Formula  Symmetry  Case  measured  Theory  Remark  Result
rhombohedral As3PPb2Zn2  No. 160  -  -  PBEsol  -  ρ 6.536 g/cm3; average distance from each atom to its closest neighbor 2.506 angstrom; length of lattice vector a 4.148 angstrom; lattice parameter c 40.97 angstrom; mean Zn-site bond distance (CN = 4) 2.452 angstrom
tetragonal IOPSb2  No. 129  -  -  PBEsol  -  ρ 5.429 g/cm3; average distance from each atom to its closest neighbor 2.581 angstrom; length of lattice vector a 3.897 angstrom; lattice parameter c 16.81 angstrom; mean I-site bond distance (CN = 9) 3.474 angstrom
BaNbPO2  P4/mmm  -  -  r2SCAN  -  ρ 5.630 g/cm3; average distance from each atom to its closest neighbor 2.342 angstrom; length of lattice vector a 4.187 angstrom; lattice parameter c 4.933 angstrom; mean Nb-site bond distance (CN = 4) 2.094 angstrom
L12 InPt3  No. 221  -  density 18.33 g/cm³ (yixunite, given as specific gravity), a = 3.99 Å (Cu3Au type)  PBEsol  -  ρ 18.26 g/cm3; average distance from each atom to its closest neighbor 2.823 angstrom; length of lattice vector a 3.993 angstrom; mean In-site bond distance (CN = 12) 2.823 angstrom
tetragonal HfO4Zr  No. 115  -  -  PBE  -  ρ 8.113 g/cm3; average distance from each atom to its closest neighbor 2.077 angstrom; length of lattice vector a 3.608 angstrom; lattice parameter c 5.247 angstrom; mean Hf-site bond distance (CN = 4) 2.076 angstrom
rhombohedral AsMg6P3  No. 166  -  -  PBEsol  -  ρ 2.382 g/cm3; average distance from each atom to its closest neighbor 2.593 angstrom; length of lattice vector a 8.585 angstrom; mean Mg-site bond distance (CN = 8) 2.812 angstrom
WZ indium monophosphide  -  -  InP (P63mc): a = 4.142, c = 6.801 Å (nanostructure, X-ray diffraction); InP (cubic, F-43m): density 4.79 g/cm³  r2SCAN  -  ρ 4.706 g/cm3; average distance from each atom to its closest neighbor 2.555 angstrom; length of lattice vector a 4.167 angstrom; lattice parameter c 6.842 angstrom; mean P-site bond distance (CN = 4) 2.556 angstrom
cubic BST 50/50 (BaSrTi2O6)  No. 225  +0.8% strain applied along the [001] axis  -  PBE  -  ρ 5.446 g/cm3; average distance from each atom to its closest neighbor 2.157 angstrom; min. O–1NN distance 1.988 angstrom; distance from O to its farthest first-shell neighbor 2.008 angstrom; mean strain normal to the load axis -0.204 %
hexagonal tin(IV) oxide (SnO2)  No. 180  -  SnO2 (phase not stated): density 6950 kg/m³ (tetragonal)  r2SCAN  -  ρ 3.670 g/cm3; average distance from each atom to its closest neighbor 1.925 angstrom; length of lattice vector a 5.990 angstrom; lattice parameter c 6.584 angstrom; mean Sn-site bond distance (CN = 4) 1.925 angstrom
tetragonal C4ThZn4  No. 87  -  -  r2SCAN  -  ρ 7.734 g/cm3; average distance from each atom to its closest neighbor 2.117 angstrom; length of lattice vector a 8.286 angstrom; lattice parameter c 3.387 angstrom; mean Zn-site bond distance (CN = 4) 2.095 angstrom
monoclinic C3Hf8N3  No. 12  C2/m ordering, 67% unlike pairs  -  r2SCAN  -  ρ 13.11 g/cm3; average distance from each atom to its closest neighbor 2.237 angstrom; length of lattice vector a 10.27 angstrom; b-axis lattice constant 4.553 angstrom; lattice parameter c 9.114 angstrom; β (conventional cell) 116.4 deg
monoclinic PtSSe  No. 11  -  -  PBE+D3(BJ)  -  ρ 9.116 g/cm3; average distance from each atom to its closest neighbor 2.433 angstrom; length of lattice vector a 4.770 angstrom; b-axis lattice constant 3.675 angstrom; lattice parameter c 6.361 angstrom; β (conventional cell) 90.23 deg
CSi3  P-4m2  -  -  PBEsol  -  ρ 2.731 g/cm3; average distance from each atom to its closest neighbor 2.055 angstrom; length of lattice vector a 3.417 angstrom; lattice parameter c 5.013 angstrom; mean C-site bond distance (CN = 4) 1.981 angstrom
cubic Al2O6ScY  No. 225  -  -  PBEsol  -  ρ 4.865 g/cm3; average distance from each atom to its closest neighbor 1.974 angstrom; length of lattice vector a 7.291 angstrom; mean Sc-site bond distance (CN = 12) 2.578 angstrom
ZrSnTe4  P2/m  -  -  PBE+D3(BJ)  -  ρ 6.534 g/cm3; average distance from each atom to its closest neighbor 2.904 angstrom; length of lattice vector a 6.347 angstrom; b-axis lattice constant 3.923 angstrom; lattice parameter c 7.353 angstrom; β (conventional cell) 90.50 deg
monoclinic Al9Co2  No. 14  -  density 3.67 g/cm³ (monoclinic), a = 6.213 Å (X-ray diffraction, on the paper's own axes)  PBE  -  ρ 3.609 g/cm3; average distance from each atom to its closest neighbor 2.438 angstrom; length of lattice vector a 6.204 angstrom; b-axis lattice constant 6.284 angstrom; lattice parameter c 8.544 angstrom; β (conventional cell) 94.88 deg
orthorhombic CuNiPdSn  No. 25  -  -  PBEsol  -  ρ 10.27 g/cm3; average distance from each atom to its closest neighbor 2.656 angstrom; length of lattice vector a 4.364 angstrom; b-axis lattice constant 5.431 angstrom; lattice parameter c 4.739 angstrom; mean Pd-site bond distance (CN = 12) 2.711 angstrom
L12 In3Sc  -  (001) in-plane biaxial strain of -1%  -  PBEsol  -  ρ 7.428 g/cm3; average distance from each atom to its closest neighbor 3.115 angstrom; min. In–1NN distance 3.115 angstrom; distance from In to its farthest first-shell neighbor 3.143 angstrom; relative change in the (001) interplanar spacing 0.771 %
rhombohedral S4Se3Zn7  No. 160  R3m ordering, 43% unlike pairs  -  r2SCAN  -  ρ 4.675 g/cm3; average distance from each atom to its closest neighbor 2.356 angstrom; length of lattice vector a 3.893 angstrom; lattice parameter c 66.81 angstrom
trigonal Bi3Ni4Sb  No. 164  P-3m1 ordering, 50% unlike pairs  -  PBEsol  -  ρ 11.11 g/cm3; average distance from each atom to its closest neighbor 2.608 angstrom; length of lattice vector a 4.048 angstrom; lattice parameter c 20.71 angstrom
CTlZr2 MAX phase  -  -  density 9.17 g/cm³ (M2AX (211 MAX phase), theoretical density from lattice parameters), a = 3.36, c = 14.79 Å (Cr2AlC type (H-phase))  PBEsol  -  ρ 9.168 g/cm3; average distance from each atom to its closest neighbor 2.505 angstrom; length of lattice vector a 3.345 angstrom; lattice parameter c 14.91 angstrom; mean Tl-site bond distance (CN = 12) 3.254 angstrom
monoclinic SiSn  No. 8  -  -  PBE  -  ρ 4.385 g/cm3; average distance from each atom to its closest neighbor 2.545 angstrom; length of lattice vector a 22.27 angstrom; b-axis lattice constant 4.254 angstrom; lattice parameter c 7.470 angstrom; β (conventional cell) 109.5 deg
In2GaAlSe6  P-6m2  -  -  PBEsol  -  ρ 5.469 g/cm3; average distance from each atom to its closest neighbor 2.565 angstrom; length of lattice vector a 4.171 angstrom; lattice parameter c 16.13 angstrom; average distance from the Se site to its first coordination shell 2.602 angstrom
half-Heusler TaFeSb  F-43m  +1.5% uniaxial strain along [110]  -  PBE  -  ρ 11.22 g/cm3; average distance from each atom to its closest neighbor 2.566 angstrom; min. Ta–1NN distance 2.562 angstrom; distance from Ta to its farthest first-shell neighbor 2.605 angstrom; mean strain normal to the load axis -0.429 %
monoclinic O8Si3Zr  No. 12  -  -  PBE  -  ρ 4.572 g/cm3; average distance from each atom to its closest neighbor 1.823 angstrom; length of lattice vector a 8.643 angstrom; b-axis lattice constant 5.802 angstrom; lattice parameter c 4.401 angstrom; β (conventional cell) 92.77 deg
cubic GaNW3  No. 221  -2.4% strain applied along the [001] axis  -  PBEsol  -  ρ 15.71 g/cm3; average distance from each atom to its closest neighbor 2.190 angstrom; min. N–1NN distance 1.993 angstrom; distance from N to its farthest first-shell neighbor 2.052 angstrom; mean strain normal to the load axis 0.511 %
orthorhombic CdTe2Zn  No. 26  -  -  PBE  -  ρ 5.487 g/cm3; average distance from each atom to its closest neighbor 2.725 angstrom; length of lattice vector a 4.500 angstrom; b-axis lattice constant 7.844 angstrom; lattice parameter c 7.424 angstrom; mean Te-site bond distance (CN = 4) 2.773 angstrom
hexagonal zinc telluride (ZnTe)  No. 181  -  ZnTe (zincblende, F-43m): density 5.65 g/cm³ (300 K)  PBE  -  ρ 6.017 g/cm3; average distance from each atom to its closest neighbor 2.715 angstrom; length of lattice vector a 4.346 angstrom; lattice parameter c 9.768 angstrom; shortest Zn–X distance (X any atom) 2.715 angstrom
L12 Pt3Fe  Pm-3m  -  density 18.42 g/cm³ (isoferroplatinum, calculated from X-ray cell), a = 3.88 Å (L1_2)  PBEsol  not the ground state  ρ 18.56 g/cm3; average distance from each atom to its closest neighbor 2.727 angstrom; length of lattice vector a 3.856 angstrom; mean Pt-site bond distance (CN = 12) 2.727 angstrom
BaPbZr2O6  Amm2  -  -  LDA  -  ρ 7.240 g/cm3; average distance from each atom to its closest neighbor 2.151 angstrom; length of lattice vector a 8.265 angstrom; b-axis lattice constant 5.846 angstrom; lattice parameter c 5.914 angstrom; mean Pb-site bond distance (CN = 11) 2.913 angstrom
HgZn6O7  C2/m  -  -  PBE  -  ρ 7.471 g/cm3; average distance from each atom to its closest neighbor 2.129 angstrom; length of lattice vector a 10.22 angstrom; b-axis lattice constant 3.053 angstrom; lattice parameter c 10.12 angstrom; β (conventional cell) 97.30 deg
orthorhombic CSi4  No. 74  -  -  PBE  -  ρ 2.593 g/cm3; average distance from each atom to its closest neighbor 2.129 angstrom; length of lattice vector a 3.539 angstrom; b-axis lattice constant 3.542 angstrom; lattice parameter c 25.42 angstrom; mean C-site bond distance (CN = 4) 2.027 angstrom